Simulation summary

[PBEsol] Cs₃NbO₂S₂ (Imm2): volume = 35.2 Å³ per atom
[r²SCAN] PdNi₂Al (P4/mmm): volume = 12.2 Å³ per atom
[PET-MAD-S 1.6+D3(BJ) (machine-learned potential)] MgZnSe2 (P3m1), +4.5% uniaxial strain along [0001]: volume = 24.6 Å³ per atom
[r2SCAN-L] MnFe₂Al (F4̄3m) (remark: not the ground state): volume = 12.4 Å³ per atom
[r2SCAN+rVV10] Cu₂MoI₆ (R3̄): volume = 32.3 Å³ per atom
[HSE06] BaAg₂SiO₃Se (Cmm2), ε_biax = +1% in the (100) plane: volume = 18.5 Å³ per atom
[MACE-MPA-0 (machine-learned potential)] Sn₃GeO₈ (Immm), ε_biax = -2.4% in the (001) plane: volume = 11.4 Å³ per atom
[r²SCAN] cubic cesium lead bromide: volume = 42.0 Å³ per atom; vs expt.: volume 40.45 Å³/atom (diffraction)
[LAK] In₃ScO₆ (R3̄): volume = 13.2 Å³ per atom
[PET-MAD-S 1.6+D3(BJ) (machine-learned potential)] C₁₂H₄P₂Se₂ (P1̄), under an applied pressure of 4 GPa: volume = 11.4 Å³ per atom
[r2SCAN+D4] β-arsenic telluride, ε_biax = +2.25% in the (0001) plane: volume = 28.7 Å³ per atom; vs expt.: unstrained As2Te3 (C2/m): volume 28.45 Å³/atom (diffraction)
[PET-MAD-S 1.6 (machine-learned potential)] Sb4SeTe5 (Imm2), at 1.5 GPa: volume = 30.1 Å³ per atom
[r²SCAN] YNi₄B (P6/mmm), under an applied pressure of 2.5 GPa: volume = 12.0 Å³ per atom
[r²SCAN] tetragonal calcium titanate perovskite, ε_[100] = +1.6%, uniaxial: volume = 11.3 Å³ per atom; vs expt.: unstrained CaTiO3 (I4/mcm): volume 11.76 Å³/atom (298 K, diffraction)
[MACE-MPA-0+D3(BJ) (machine-learned potential)] W₃MoSe₄Te₄ (Cm), ε_[100] = +1%, uniaxial: volume = 22.9 Å³ per atom
[r²SCAN] AuZn₅Ga₄ (R3̄m): volume = 16.1 Å³ per atom
[HSE06] CaRh₃Ge₂ (P6/mmm), ε_[0001] = -2%, uniaxial: volume = 16.9 Å³ per atom
[PBEsol] V₃Cr₂ (R3̄m): volume = 12.1 Å³ per atom
[PET-OMat-S (machine-learned potential)] Mn₈Co₁₀NiPd (I4/mmm), ε_biax = -2.4% in the (001) plane: volume = 11.5 Å³ per atom
[r²SCAN] InAlS2 (R-3m): volume = 20.4 Å³ per atom
[PET-OMAD-S (machine-learned potential)] ZrCoSi (Pnma): volume = 14.4 Å³ per atom
[PET-OMat-S (machine-learned potential)] Mg₃YLu₂Co₂Au (Amm2): volume = 20.2 Å³ per atom
[LDA] indium (P6₃/mmc): volume = 24.5 Å³ per atom; vs expt.: In (I4/mmm): volume 25.49 Å³/atom (diffraction)
[r²SCAN] HfTaNb4B8 (C2/m), +2.25% biaxial strain in the (001) plane: volume = 11.0 Å³ per atom
[PBEsol] Mg3Pb5S8 (R3m): volume = 28.9 Å³ per atom
[HSE06] Nb₆FeSb₂ (P6̄2m): volume = 17.9 Å³ per atom
[r²SCAN] NaCl-type mercury selenide: volume = 23.6 Å³ per atom; vs expt.: HgSe (F-43m): volume 28.07 Å³/atom (diffraction)
[HSE06] ZnSiP2 (Pna21): volume = 19.1 Å³ per atom
[LDA] neon (Im3̄m): volume = 14.6 Å³ per atom
[r²SCAN] Hf₂Zr₆ON (P4/mmm), ordering with P4/mmm symmetry, 33% of pairs unlike: volume = 18.7 Å³ per atom
[rev-vdW-DF2] WMoRe2Te8 (Imm2): volume = 25.6 Å³ per atom
[PBEsol] Ta5Ni (P4/mmm): volume = 16.5 Å³ per atom